r²SCAN+D3(BJ)-ATM predicts that rock salt HNa has a computed band gap of 4.45 eV.
LDA gives CoSi2 (Fm-3m, #225) (with the lattice vectors of RuSi2) a computed band gap of 0.00 eV.
HSE06@PBE predicts that Cd2MgTe3 (P6_3mc, #186) has a computed band gap of 1.73 eV.
When Lu (P63/mmc) is measured, the band gap is 0 eV (a metal, no gap). vdW-DF2 predicts that hcp Lu has a computed band gap of 0.00 eV.
LDA predicts that InLaO4Sr (I4mm, #107) has a computed band gap of 2.82 eV.
PBEsol gives Al2NP (P3m1, #156) (under biaxial strain of +2.4% in the (0001) plane, other dimensions fixed) a computed band gap of 0.00 eV.
When HfO3Pb (perovskite, Pbam) at ambient pressure is measured, the band gap is 3.4 eV (optical measurement). r2SCAN gives cubic perovskite HfO3Pb (P = 2 GPa) a computed band gap of 2.89 eV.
PBE+D2 gives ordered Ge0.75Si0.25O2 (C2/m, #12) a computed band gap of 2.44 eV.
PBEsol gives LuO6Y3 (R3, #146) (under biaxial strain of +3.6% in the (0001) plane, other dimensions fixed) a computed band gap of 3.80 eV.
BLYP gives STi (P-6m2, #187) a computed band gap of 0.00 eV.
Measurements on unstrained AuCsI3 (distorted perovskite, I4/mmm) find an optical gap of 1.31 eV (optical reflectivity). HSE06@PBE gives tetragonal AuCsI3 (biaxially strained by +1.2% in the (100) plane) a computed band gap of 1.18 eV.
In the lab, unstrained BaO3Ti (Pm-3m) shows a band gap of 3.41 eV (thermal gap from high-temperature equilibrium conductivity (above 600 C), conductivity minimum vs PO2). GW (G0W0 from PBE) predicts that cubic BaO3Ti (Pm-3m, #221) (biaxially strained by -1.5% in the (001) plane) has a computed band gap of 3.10 eV.
In experiments on LaFe4As12 (Im-3), the band gap is 0 eV (a metal, no gap). PBE gives filled skutterudite LaFe4As12 (Im-3) a computed band gap of 0.00 eV.
LDA predicts that AgAl3 (P4/mmm, #123) has a computed band gap of 0.00 eV.
PBE0 predicts that Ga3B2N5 (I-4m2) (+1.5% shear strain between [001] and [110]) has a computed band gap of 5.02 eV.
PBE predicts that InMnO3 (P63/mmc) (-2.4% biaxial strain in the (0001) plane) (remark: not the ground state) has a computed band gap of 0.00 eV.
PBE0@PBE predicts that B2Nb2O7S (Cm, #8) has a computed band gap of 3.15 eV.
Measurements on unstrained CoNi2S4 (spinel, Fd-3m) find a band gap of 0 eV (metallic, no gap). r2SCAN predicts that spinel CoNi2S4 (biaxially strained by +2% in the (100) plane) has a computed band gap of 0.00 eV.
revPBE gives AlLaSi (I4_1md, #109) (biaxially strained by -2.4% in the (001) plane) a computed band gap of 0.00 eV.
RPBE gives InGaAl2Sb4 (Cm) (-1% uniaxial strain along [001]) a computed band gap of 0.59 eV.
rev-vdW-DF2 gives Cd2Hg2S3Se (R3m, #160) a computed band gap of 0.00 eV.
GW (G0W0 from PBEsol) gives Be4O7Te (F-43m, #216) a computed band gap of 4.07 eV.
As measured, O2Si (amorphous, fused silica) has a band gap of 9.0 eV (298 K). HSE06@PBE gives O2Si (Pna2_1, #33) a computed band gap of 7.43 eV.
PBE gives AlBiO4 (P3_221, #154) a computed band gap of 1.25 eV.
HSE06@PBE gives BaIn2O5Sr (Cc, #9) (uniaxially strained by +1.5% along [100], zero transverse strain) a computed band gap of 2.16 eV.
HSE06@PBE predicts that BaCa7Zn4S12 (Pm) has a computed band gap of 3.48 eV.
Experimentally, CdIn2Se4 (P-42m) has a band gap of 1.55 eV (α, indirect, photoconductivity). HSE06@PBE predicts that alpha-CdIn2Se4 has a computed band gap of 1.68 eV.
LDA gives TiSiC2 (R3m) (+1.2% uniaxial strain along [0001]) a computed band gap of 1.19 eV.
vdW-DF-cx gives ordered Ge0.25Sn0.75O (P4mm, #99) (with the lattice vectors of CdSn3O4) a computed band gap of 0.98 eV.
As measured, YZn (Pm-3m) has a band gap of 0 eV (a metal, no gap). r2SCAN predicts that CsCl-type YZn has a computed band gap of 0.00 eV.
In the lab, In0.5Al0.5N (alloy, wurtzite, P63mc) shows an optical gap of 2.56 eV (film, sputtered on sapphire, degenerate n-type 10^20-10^21 cm-3, Burstein-Moss shifted). r2SCAN gives ordered In0.5Al0.5N (Pna2_1, #33) (-1% strain applied along the [010] axis) a computed band gap of 2.08 eV.
HSE06@PBE gives ordered Al0.5In1.5O3 (R3, #146) (biaxially strained by -2% in the (10-10) plane) a computed band gap of 3.16 eV.